At the linear response in r2SCAN level, CaMg4Ag2 (P4_2/mnm, tetragonal) shows an electron-phonon coupling λ of 0.27.
According to linear response in r2SCAN, YNiC (P42/mmc) has an electron-phonon coupling λ of 0.12.
According to linear response in r2SCAN, TiNi3Al2 (P-3m1, trigonal) has an electron-phonon coupling λ of 0.43.
According to linear response in r2SCAN, CaCu6In6 (Immm, orthorhombic) has an electron-phonon coupling λ of 0.31.
According to linear response in r2SCAN, YB2C2 (P4/mbm) has an electron-phonon coupling λ of 0.50. In experiments on it, the electron–phonon coupling constant is 0.4 (polycrystal, by McMillan's formula, McMillan formula with Tc = 1.0 K).
According to linear response in PBEsol, PtTe5 (P2/m, monoclinic) has an electron-phonon coupling λ of 0.40.
At the linear response in r2SCAN level, NbMoGaC (P-3m1, trigonal) shows an electron-phonon coupling λ of 0.72.
According to linear response in PBEsol, InSnTe2 (R-3m, rhombohedral) has an electron-phonon coupling λ of 0.79. When Sn0.5In0.5Te (alloy, Fm-3m) is measured, the electron–phonon coupling constant is 0.7542 (doped, by McMillan's formula, McMillan formula from Tc and calorimetric Debye temperature).